triclinic Zn3FeO4 (No. 1) by r²SCAN+U -> largest atomic moment 3.25 μB, magnetisation 0.00 T, size of the spin polarisation at Fermi level 0.00 %, lead of parallel spins over the best other order -106 meV per magnetic atom
HfMn2C2 (R-3m) by r²SCAN -> largest atomic moment 2.30 μB, magnetisation 0.96 T, size of the spin polarisation at Fermi level 5 %, lead of parallel spins over the best other order 15 meV per magnetic atom
cubic VFe (No. 227) by r²SCAN -> largest atomic moment 2.37 μB, magnetisation 0.47 T, size of the spin polarisation at Fermi level 68 %; vs experiment: VFe (Pm-3m): ordered moment = 0.91 μB (for Fe, ordered alloy, average Fe moment); VFe (Pm-3m): net moment = 0.41 μB/atom (roughly)
monoclinic NiRuO3(OH) (No. 6) by r²SCAN+U -> largest atomic moment 1.57 μB, magnetisation 0.18 T, size of the spin polarisation at Fermi level 3 %, lead of parallel spins over the best other order -150 meV per magnetic atom
Cd3IrO6 (Ia-3) by r²SCAN -> largest atomic moment 1.13 μB, magnetisation 0.00 T, lead of parallel spins over the best other order -66 meV per magnetic atom
cubic PbFe6O10 (No. 196) by r²SCAN+U -> largest atomic moment 3.70 μB, magnetisation 0.00 T, lead of parallel spins over the best other order -256.1 meV per magnetic atom
triclinic Cu8In6RhSnO16 (No. 1) by r²SCAN (remark: the magnetic order is undecided) -> largest atomic moment 0.95 μB, magnetisation 0.03 T, size of the spin polarisation at Fermi level 27 %
monoclinic ScMoN2 (No. 12) by r²SCAN -> largest atomic moment 0.79 μB, magnetisation 0.00 T, lead of parallel spins over the best other order -51 meV per magnetic atom
orthorhombic LaNbF7 (No. 47) by r²SCAN+rVV10 (remark: the magnetic order is undecided) -> largest atomic moment 0.49 μB, magnetisation 0.08 T, size of the spin polarisation at Fermi level 100 %, lead of parallel spins over the best other order 0.0 meV per magnetic atom
cubic Sr4S3 (No. 220) by r²SCAN -> largest atomic moment 0.14 μB, magnetisation 0.13 T, size of the spin polarisation at Fermi level 100 %
TiSi2O5 (P1) by r²SCAN+U -> largest atomic moment 0.76 μB, magnetisation 0.04 T
rhombohedral LiFeAl3As4 (No. 160) by r²SCAN -> largest atomic moment 3.16 μB, magnetisation 0.00 T, lead of parallel spins over the best other order -145 meV per magnetic atom
MgFeRuSi (F-43m) by r²SCAN -> largest atomic moment 2.10 μB, magnetisation 0.00 T, size of the spin polarisation at Fermi level 0.00 %, lead of parallel spins over the best other order -52 meV per magnetic atom
monoclinic Al2V3O6 (No. 12) by r²SCAN+U (remark: the magnetic order is undecided) -> largest atomic moment 2.07 μB, magnetisation 0.00 T, lead of parallel spins over the best other order -360 meV per magnetic atom
monoclinic AlCrGeSe5 (No. 12) by r²SCAN+rVV10 (remark: the magnetic order is undecided) -> largest atomic moment 2.93 μB, magnetisation 0.00 T, lead of parallel spins over the best other order -1 meV per magnetic atom
triclinic Fe17Ti7O32 (No. 1) by r²SCAN+U -> largest atomic moment 3.92 μB, magnetisation 1.13 T, lead of parallel spins over the best other order -30 meV per magnetic atom